First-principles data

According to HSE06, paratellurite (tellurium dioxide) (spin-restricted) has an average volume per atom of 15.4 A^3/atom. Experiment gives TeO2 (P41212) a volume of 14.70 Å³/atom (diffraction).
According to r2SCAN+U, Ba3Hf2O7 in I4/mmm, tetragonal has an elongation of the equilibrium crystal habit of 1, a particle flatness (Wulff model) of 1.79, an area fraction of the dominant facet family in the Wulff shape of 47 %, an average surface energy γ_avg of the Wulff particle of 0.89 J m⁻², an E_f of a 5 nm nanoparticle of -3.483 eV/atom and an equilibrium crystal shape (ECS) sphericity Ψ of 0.847.
At the r2SCAN level, CaAgGa in P-6m2, hexagonal shows an average volume per atom of 22.2 A^3/atom.
At the derived from HSE06, and from the study of a defect (r2SCAN, against HSE06's band edges) level, hydrogen in an interstitial position in pyrochlore-type scandium disilicate shows a ΔE_f(H⁺) for E_F at the donor level of hydrogen of 2.80 eV.
According to r2SCAN, AgTaN2 in I-42d has a crystallographic density D_x of 8.84 g/cm^3, an energy above the convex hull of competing phases of 294 meV/atom and a cohesion energy of 5.66 eV/atom.
At the RPBE level, a (10-12) slab of YPt2In in P63/mmc, hexagonal shows a DFT-RPBE adsorption energy E_ad of molecularly adsorbed N2 of -0.21 eV.
At the r2SCAN level, HfCuGe2 in P4/nmm, tetragonal shows an average volume per atom of 16.1 A^3/atom.
According to r2SCAN+rVV10, weberite-type Na2Te2O7 has a calculated VBM–CBM gap of 1.65 eV.
According to band alignment in G0W0 (on r2SCAN's bands), a (010) slab of zinc orthostannate in Pbam, orthorhombic has a G₀W₀ ionisation potential (IP) of 7.92 eV and a one-shot GW electron affinity at the most stable facet of 4.42 eV. In experiments on Zn2SnO4 (Fd-3m), the ionisation energy is 7.94 eV and the electron affinity is 4.33 eV.
At the RPBE level, a (101) slab of InSn3Bi in P21/m, monoclinic (remark: relaxed again to a b axis 7% longer than its try's) shows an E_ads of CO (RPBE) of -0.01 eV, an E_ads of COOH (RPBE) of 0.22 eV and a CO adsorption energy minus COOH adsorption energy using the RPBE functional of -0.22 eV.
According to the study of a defect (r2SCAN, against HSE06's band edges), gallium in an interstitial position in YBiO3 in R3c, rhombohedral has a defect formation energy at mid-gap under the most favorable growth conditions of 3.26 eV and a midgap interstitial formation energy E_form relative to the elemental phase of 1.10 eV.
According to the study of adsorption in HSE06 (starting from r2SCAN's structures), a (10-10) slab of LaAg2Al3 in P6/mmm, hexagonal has a HSE06 adsorption energy of COOH of -1.84 eV, a HSE06 adsorption energy of HCOO of -3.07 eV and a COOH adsorption energy minus HCOO adsorption energy with the HSE06 hybrid functional of 1.233 eV.